First-principles data

Crystal & Symmetry & System & Functional & Remark & CBM depth below vacuum [eV] & expt. \\
\hline
Y$_{2}$CN$_{2}$O$_{2}$ & P-3m1, No. 164 & (11-20) facet, 9.2 Å film & MVS & - & 0.9 & - \\
MgRb$_{2}$Cl$_{2}$I$_{2}$ & I4/mmm, No. 139 & (100) facet, 5.1 Å film & DFT (PBEsol) & - & 2.1 & - \\
SnCu$_{2}$Cl$_{6}$ & - & 2D sheet & MS-B86bl & - & 4.8 & - \\
SbPS$_{4}$ & C222$_{1}$, No. 20 & (110) facet, 5.4 Å film & TASK & - & 3.1 & - \\
Mn$_{2}$SrF$_{6}$ & P-31m, No. 162 & (10-11) facet, 3.5 Å film & DFT (PBEsol) & - & 2.4 & - \\
AgYS$_{2}$ & - & slab model of the (001) surface, about 12 Å thick (on the ordered crystal's own axes), with Se for the outermost S & HSE06 hybrid DFT & - & 3.5 & - \\
ordered Ba$_{0.5}$Sr$_{0.5}$Te & P4/mmm, No. 123 & (110) facet, 10.2 Å film & HSE06 hybrid DFT & - & 2.3 & - \\
SrTeO$_{4}$ & P2/c, No. 13 & (010) facet, 12.1 Å film & TASK & - & 2.2 & - \\
In3Al2As4Sb & Imm2 & (100) surface, 8.5 Å film & WC & - & 3.9 & - \\
Mo$_{2}$WS$_{5}$Te & Cm, No. 8 & 2D sheet, 3 layers & r2SCAN meta-GGA & doubtful & 3.7 & - \\
KCNS & Pbcm, No. 57 & (010) facet, 9.9 Å film & r2SCAN meta-GGA & - & 1.5 & - \\
CoAsO$_{4}$ & Imma, No. 74 & (110) facet, 6.0 Å film & DFT-LDA & - & 5.8 & - \\
Ga$_{3}$SeS$_{2}$ & Cm, No. 8 & 2D sheet, 1 layer & DFT-LDA & doubtful & 3.8 & - \\
SnPbSr$_{2}$O$_{6}$ & P2$_{1}$/c, No. 14 & (010) facet, 5.9 Å film & HISS & - & 3.4 & - \\
HfZr2S3Se3 & - & neutral Zr vacancy (site 2 of 2) in a sheet, 27-atom cell & r2SCAN meta-GGA & doubtful & 4.9 & - \\
pyrite-type FeTe2 & Pa-3 & (001) surface, 12.4 Å film & HISS & doubtful: this k-mesh is coarse for a metal & 4.3 & - \\
PbAt$_{2}$ & P6$_{3}$mc, No. 186 & 2D sheet, 2 layers & DFT-LDA & - & 4.3 & - \\
SnKBr$_{3}$ & Cmcm, No. 63 & (100) facet, 8.6 Å film & DFT (PBEsol) & - & 2.8 & - \\
Mg$_{3}$BN$_{3}$ & P6$_{3}$/m, No. 176 & (0001) facet, 4.5 Å film & DFT (PBEsol) & - & 3.0 & - \\
Ag2CdSiTe4 & I-42m & (100) surface, 12.5 Å film & DFT (PBEsol) & - & 4.6 & - \\
Mg2Si3O8 & C2/m & (110) surface, 9.4 Å film & r²SCAN-L & - & 2.6 & - \\
Sb4STe5 & Cm & sheet, 1 layer & r²SCAN+D3(BJ) & doubtful & 4.1 & - \\
CdMg$_{5}$S$_{6}$ & - & slab model of the (010) surface, about 11 Å thick ({110} on the underlying cubic axes) & DFT-LDA & - & 3.8 & - \\
ordered Ga$_{0.5}$Al$_{0.5}$Se$_{0.5}$S$_{0.5}$ & P3m1, No. 156 & 2D sheet, 1 layer & PBEsol+D3 & doubtful & 3.6 & - \\
AlGa$_{3}$Sc$_{2}$N$_{6}$ & C2/m, No. 12 & (100) facet, 13.6 Å film & DFT (PBEsol) & - & 3.2 & - \\
InAuSb2 & P3m1 & (11-20) surface, 6.4 Å film & DFT (PBEsol) & - & 4.6 & - \\
NiTaO4 & I41md & (110) surface, 4.6 Å film & SOGGA & - & 6.5 & - \\
Cs$_{2}$PoI$_{6}$ & Fm-3m, No. 225 & (111) facet, 6.8 Å film & DFT (PBEsol) & - & 4.0 & - \\
CdPb$_{2}$SeTe$_{2}$ & Imm2, No. 44 & (010) facet, 12.4 Å film & r²SCAN+SOC & - & 4.1 & - \\
ZrSe$_{2}$ & P-6m2, No. 187 & 2D sheet, 2 layers & rev-vdW-DF2 & doubtful: the result may have an error that comes from the set-up or the analysis & 5.6 & ZrSe2 (P-3m1): electron affinity 5.02 eV ((001) face, photoemission threshold minus known band gap) \\
Cs3F2Cl & P-3m1 & (11-20) surface, 11.0 Å film & r2SCAN meta-GGA & - & 0.6 & - \\
SiTe & Cmc2$_{1}$, No. 36 & 2D sheet, 1 layer & SCAN+rVV10 & - & 3.9 & - \\